Computed values

crystal; space group; system; theory; remark; result; lab value
BaTiO3; Amm2; +3% biaxial strain in the (001) plane, other dimensions held; GW (G0W0@PBE); -; calculated E_gap 3.8 eV; unstrained BaTiO3 (tetragonal, P4mm): band gap = 3.3 eV
CaTiCl5; C2/c; +0.75% uniaxial strain along [001]; PET-OMat-S (machine-learned potential); -; "E_strain 0.251 meV per atom; tension-positive uniaxial stress 0.371 GPa"; -
ordered Ge₁.₅Si₁.₅N₄; No. 174; -3% (0001) biaxial strain; PET-MAD-S 1.6+D3(BJ) (machine-learned potential); -; "E_strain 30.91 meV per atom; mean in-plane stress (negative in compression) -14.99 GPa"; -
Ba2SbVO6; P4/mmm; -; PET-OMat-S (machine-learned potential); -; "modulus of rigidity (Hill average) 91.01 GPa; Young's modulus (Voigt–Reuss–Hill average) 222.9 GPa; C11 276.2 GPa; C12 80.15 GPa; C13 73.02 GPa; C33 217.2 GPa"; -
GeSi7C4; P3m1; -; PET-MAD-S 1.6 (machine-learned potential); doubtful: it includes the strain energy of another functional's geometry; E_form 0.1 eV per atom; -
InScSi₂O₇; No. 5; +2.25% shear deformation between [010] and [001]; SevenNet-l3i5 (machine-learned potential); -; "E_strain 1.595 meV per atom; shear stress σ_s 1.873 GPa"; -
CuNa₃O₃; No. 136; -1.5% (110) biaxial strain; SevenNet-0 (machine-learned potential); -; mean atomic volume 13 A^3/atom; unstrained CuNa3O3 (Cmce): volume = 12.85 Å³/atom (diffraction)
Sn₃HgS₄; No. 166; -; GGA-PBE; -; "volumetric mass density 5.891 g/cm3; ⟨d_NN⟩ 2.879 Å; cell parameter a 4.111 Å; c-axis length 39.57 Å; mean distance between the mercury site and the 6 closest atoms 2.852 Å"; -
Rb2Pd3Se4; Fddd; -1.5% biaxial strain in the (001) plane; GGA-PBEsol; -; "E_strain 2.310 meV per atom; mean in-plane stress (negative in compression) -0.921 GPa"; -
Fe₂TiHfH₂; No. 38; -; MACE-MPA-0 (machine-learned potential); -; bulk modulus B_0 156 GPa; -
ordered Ta₀.₅Nb₀.₅Co₃; No. 123; uniaxial [001] strain of +4.5%; GGA-PBE; -; density of states within about 0.2 eV of the Fermi energy 1.036 states/eV per atom; -
Cd2Zn2PbGeO8; Pmm2; -; GGA-PBE; -; mean atomic volume 13 A^3/atom; -